SbTe2Tl (#166) / DFT-PBE / volume 34.8 Å³/atom [experimental value: volume = 32.93 Å³/atom (diffraction)]